Calculated properties

## Cs2HgO2 (I4/mmm)
r2SCAN+rVV10 results
average volume per atom: 27.4 Å³ per atom
experiment: volume = 27.46 Å³/atom (diffraction)

## LuPdPb (F-43m)
r2SCAN+rVV10 results
average volume per atom: 23.6 Å³ per atom

## Y3ThP4 (Cmmm)
DFT-r2SCAN results
average volume per atom: 23.6 Å³ per atom

## TlHf2Te4 (P-3m1), without spin polarization
r2SCAN+rVV10 results
average volume per atom: 30.4 Å³ per atom

## NbVO5 (P2_1/c)
r2SCAN+rVV10 results
average volume per atom: 15.8 Å³ per atom

## BaCuAs (P6_3/mmc)
DFT-PBE results
average volume per atom: 25.5 Å³ per atom

## ErPt (Pnma)
DFT-r2SCAN results
average volume per atom: 21.2 Å³ per atom

## β-hafnium nitride chloride
rev-vdW-DF2 results
average volume per atom: 17.1 Å³ per atom